{"formula": "Mg2Y3", "sg": "P4/mmm", "case": "at 1.5 GPa", "xc": "optPBE-vdW", "mean atomic volume [A^3/atom]": 27.5}
{"formula": "Ga2AlP3", "sg": "Cm", "case": "Cm-type order, 39% pairs of dissimilar atoms", "xc": "GFN1-xTB (tight binding)", "mean atomic volume [A^3/atom]": 22.1}
{"formula": "Sr4Pb3O10", "sg": "I4/mmm", "xc": "DFT-PBEsol", "mean atomic volume [A^3/atom]": 15.5}
{"formula": "WTeO6", "sg": "P6/mmm", "case": "biaxially strained by +1.2% in the (11-20) plane", "xc": "DFT-PBEsol", "mean atomic volume [A^3/atom]": 15.1}
{"formula": "Pd8Zn2Sb", "sg": "C2/m", "xc": "DFT-PBEsol", "mean atomic volume [A^3/atom]": 14.8}
{"formula": "BeAu2F4", "sg": "I-42m", "xc": "DFT-r2SCAN", "mean atomic volume [A^3/atom]": 14.4}
{"formula": "Sn2Ge2SeSTe2", "sg": "Pm", "case": "at 1 GPa", "xc": "DFT-PBEsol", "mean atomic volume [A^3/atom]": 25.1}
{"formula": "C14H9I", "sg": "Pnma", "case": "at 1.5 GPa", "xc": "r2SCAN+D3(BJ)", "mean atomic volume [A^3/atom]": 10.1, "measured": "C14H9I (Pnma) at ambient pressure: volume = 11.48 Å³/atom (293 K, diffraction)"}
{"formula": "Ta4C3P", "sg": "R-3m", "xc": "DFT-PBEsol", "mean atomic volume [A^3/atom]": 12.1}
{"formula": "ZrCo2NiSi5", "sg": "P3m1", "xc": "MACE-MPA-0 (machine-learned potential)", "mean atomic volume [A^3/atom]": 14.3}
{"formula": "Lu4CuIn3", "sg": "P4/mmm", "case": "+1.6% biaxial strain in the (001) plane", "xc": "PET-MAD-S 1.6 (machine-learned potential)", "mean atomic volume [A^3/atom]": 23.4}
{"formula": "Y4BSeS2", "sg": "P2/m", "xc": "DFT-r2SCAN", "mean atomic volume [A^3/atom]": 21.7}
{"formula": "TaRhCu2", "sg": "Pmmn", "xc": "SevenNet-l3i5 (machine-learned potential)", "mean atomic volume [A^3/atom]": 13.8}
{"formula": "Ag3AlF8", "sg": "C222", "case": "uniaxial strain ε = -2% along [100]", "xc": "PET-MAD-S 1.6 (machine-learned potential)", "mean atomic volume [A^3/atom]": 15.1}
{"formula": "Co2Pt4AuCu", "sg": "P4mm", "xc": "PET-OMat-S (machine-learned potential)", "mean atomic volume [A^3/atom]": 14.4}
{"formula": "CaZn", "sg": "Cmcm", "xc": "optB88-vdW", "mean atomic volume [A^3/atom]": 24.8}
{"formula": "NiAu4Cu3", "sg": "Pmmm", "xc": "PET-OMat-S (machine-learned potential)", "mean atomic volume [A^3/atom]": 14.7}
{"formula": "ZnCuAl4O8", "sg": "F-43m", "case": "at 8 GPa", "xc": "DFT-PBEsol", "mean atomic volume [A^3/atom]": 9.1}
{"formula": "Sc5RhZn4", "sg": "P4/mmm", "xc": "DFT-PBEsol", "mean atomic volume [A^3/atom]": 17.6}
{"formula": "GeTiO3", "sg": "P4mm", "case": "at 4 GPa", "xc": "DFT-PBEsol", "mean atomic volume [A^3/atom]": 11.7}
{"formula": "Ni2CuIn5", "sg": "Imm2", "case": "at 8 GPa", "xc": "DFT-HSE06", "mean atomic volume [A^3/atom]": 17.8}
{"formula": "C10H5FN2", "sg": "P-1", "case": "at 1.5 GPa", "xc": "HSE06+D3(BJ)", "remark": "doubtful: the cell isn't fully relaxed", "mean atomic volume [A^3/atom]": 10.1, "measured": "C10H5FN2 (P-1) at ambient pressure: volume = 11.77 Å³/atom (293 K, diffraction)"}
{"formula": "Hf3TiN2", "sg": "Amm2", "case": "biaxially strained by +1% in the (001) plane", "xc": "DFT-PBEsol", "mean atomic volume [A^3/atom]": 14.5}
{"formula": "Ag2Cu4Al", "sg": "Imm2", "xc": "EAM (force field)", "remark": "doubtful: it relaxed to a cell whose proportions differ from the given one's by over 8%", "mean atomic volume [A^3/atom]": 14.4}